When Be2Ge [Fm-3m] is calculated with r²SCAN, the density of electronic states g(E) within roughly 0.2 eV on either side of the Fermi level is 0.066 states/eV per atom.
When LiI (Fm-3m) is measured, the volume is 27.00 Å³/atom (diffraction). We ran r²SCAN on zincblende LiI [F-43m] and found that its V/N is 32.9 Å^3/atom.